First-principles data

[PBE0] zinc magnesium oxide Zn2MgO3 (P-3m1): calculated minimum vertical band gap = 4.383 eV [measured: Zn2MgO3 (alloy, P63mc): band gap = 3.99 eV (film, optical transmission)]
[HSE06] Ga3NO3 (R-3m), in the Al3NO3 lattice: calculated minimum vertical band gap = 4.362 eV
[AM05] ordered PbS0.8Se0.2 (C2/m): calculated minimum vertical band gap = 0.268 eV
[HSE12] InGa2PAs2 (Imm2): calculated minimum vertical band gap = 1.431 eV
[MS-PBEl] zinc aluminate spinel, (110) biaxial strain, ε_∥ = -3%, ε_⊥ = 0: calculated minimum vertical band gap = 4.605 eV
[HSE06] CsGaAsH (P3m1): calculated minimum vertical band gap = 1.687 eV
[PBEsol] scandium yttrium aluminum nitride Sc3YAl2N6 (P-3m1) (remark: doubtful: the gap is so narrow that the bands may be crossed or inverted): calculated minimum vertical band gap = 1.002 eV
[DD-r2SCANH] CuAu-ordered GaAlAs2 (P-4m2), -1.5% biaxial strain in the (100) plane: calculated minimum vertical band gap = 1.892 eV
[PBEsol+D3] trigonal silver(I) dicyanamide (P3121), [0001]–[11-20] shear strain: +2.25%: calculated minimum vertical band gap = 3.270 eV
[HSE06] BaAuBSe3 (C2/m), 6 GPa: calculated minimum vertical band gap = 1.214 eV
[HSE06] zirconium orthogermanate (Cmmm), (001) plane strained biaxially by +3%: calculated minimum vertical band gap = 2.974 eV
[HSE06] vacancy-ordered double perovskite rubidium hexachlorotitanate(IV): calculated minimum vertical band gap = 3.519 eV
[DD-PBE0] CaAgSeBr (R-3m), in the CaAgSeI lattice: calculated minimum vertical band gap = 3.191 eV
[HSE06] Li3NbS3Te (R3m), (0001) plane strained biaxially by -1%: calculated minimum vertical band gap = 3.359 eV
[optB88-vdW] yttrium tungsten oxide Y6WO12 (R-3), (11-20) biaxial strain, ε_∥ = +3%, ε_⊥ = 0: calculated minimum vertical band gap = 3.273 eV
[HSE06] elemental silicon-I: calculated minimum vertical band gap = 3.363 eV [measured: smallest direct gap = 3.35 eV (diamond structure, at Gamma point)]
[DD-r2SCANH] Mg2Cd3S4Se (Imm2), on the lattice of Mg2Zn3S4Se: calculated minimum vertical band gap = 3.831 eV
[r2SCAN+D3(BJ)-ATM] RbNaAuBi (Ama2): calculated minimum vertical band gap = 1.004 eV
[r2SCANh] actinium indium selenide AcInSe2 (P21/m): calculated minimum vertical band gap = 2.332 eV
[HSE06] MgCdS2 (R-3m): calculated minimum vertical band gap = 2.556 eV
[r2SCAN+D3(BJ)+SOC] InAlP2 (R3m): calculated minimum vertical band gap = 1.975 eV [measured: In0.5Al0.5P (zincblende random alloy, F-43m): smallest direct gap = 2.6 eV (film, low-temperature optical absorption)]
[r2SCAN+D3(BJ)] ZrAs2O6F2 (P-3m1), 8 GPa: calculated minimum vertical band gap = 4.407 eV
[r2SCAN] rubidium sodium zinc selenide RbNaZnSe2 (I-4m2): calculated minimum vertical band gap = 1.906 eV
[DD-r2SCANH] tetragonal AGS, ε_[001] = +1.5%, uniaxial: calculated minimum vertical band gap = 2.600 eV [measured: unstrained AgGaS2 (I-42d): band gap = 2.62 eV (298 K)]
[HSE06] Ca4TeSe3 (Pm-3m): calculated minimum vertical band gap = 2.786 eV
[HSE06] ordered Mg0.2Hg0.8S0.2Te0.8 (Imm2): calculated minimum vertical band gap = 0.310 eV, m_h* (harmonic average over directions) = 0.088 m_0
[LDA] cesium mercury tin selenide Cs2HgSnSe4 (I-4): calculated minimum vertical band gap = 0.830 eV
[RS-DDH] CS14 (R-3m), 6 GPa: calculated minimum vertical band gap = 3.311 eV
[LDA] Ga5AlPAs5 (P3m1): calculated minimum vertical band gap = 0.584 eV
[r2SCAN+rVV10] titanium trisulphide (Cmcm), (010) plane strained biaxially by -0.75%: calculated minimum vertical band gap = 0.376 eV [measured: unstrained TiS3 (P21/m): band gap = 1.3 eV]
[HSE06] ordered Sc0.25In0.25Al0.5N (I-4): calculated minimum vertical band gap = 3.987 eV
[BEEF-vdW] PbCd2ZnSe4 (Pm), +2.4% biaxial strain in the (001) plane: calculated minimum vertical band gap = 1.134 eV